Simulation summary

- layered perovskite Sr2VO4: r²SCAN volume 13.1 Å³ per atom; vs experiment: volume 13.22 Å³/atom (diffraction)